Simulation summary

Compound, Space group, System, Theory, Remark, Result, experiment
ordered Si₀.₅Ge₀.₂₅Sn₀.₂₅, P3m1, -3% biaxial strain in the (0001) plane, r2SCAN, -, volume 23 Å³/atom, -
N3 Ti2 Zr1, P2/m, +2.4% uniaxial strain along [010], PET-OMAD-S (machine-learned potential), -, volume 10 Å³/atom, -
ordered Ga₀.₆Al₀.₄P₀.₈As₀.₂, Cm, +2% uniaxial strain along [001], GLLB-SC, -, hole mass (harmonic mean over directions) 0.295 m_e, -
Ba2CrMnO6, P-3m1, "+2% biaxial strain in the (0001) plane, other dimensions held", PBE, -, mean distance to the nearest neighbour 2.135 Å; shortest distance from Ba to its first shell of neighbours 2.962 Å; longest distance from Ba to its first shell of neighbours 3.075 Å, -
ScAl3O6, R3, -, LDA, -, mean electron mass 2.37 m_e, -
Co2 Fe2 Ni1, R3m, -, r2SCAN, -, net moment 2.0 μB/atom, -
Zn4TeO7, F-43m, -, MACE-MPA-0 (machine-learned potential), -, longitudinal speed of sound in a polycrystal 5.703 km/s; transverse speed of sound in a polycrystal 2.647 km/s; elastic Debye temperature 370.0 K, -
C1 N1 Nb1 Zr1, Pmm2, -, PET-OMat-S (machine-learned potential), -, volume 12 Å³/atom, -
B2 RuAl, -, +1.2% uniaxial strain along [110], r2SCAN, -, volume 13 Å³/atom, unstrained RuAl (Pm-3m): volume 13.39 Å³/atom (diffraction)
AuCuSn8, C222, +1% uniaxial strain along [100], PBEsol, -, volume 24 Å³/atom, -
Ir1 Pd1 Pt2 Si4, Pm, -, PET-OMAD-S (machine-learned potential), -, shear modulus (Hill average) 78.36 GPa; Young's modulus (Hill average) 206.9 GPa; Poisson's ratio (Hill average) 0.320; longitudinal speed of sound in a polycrystal 5.091 km/s; transverse speed of sound in a polycrystal 2.619 km/s; elastic Debye temperature 357.6 K, -
hexagonal GeSb4Te7, P-3m1, -0.5% biaxial strain in the (0001) plane, HSE06@PBE, "doubtful: the step to a band edge, which was taken from another method's bands, may not hold here", calculated smallest direct gap 0.260 eV, -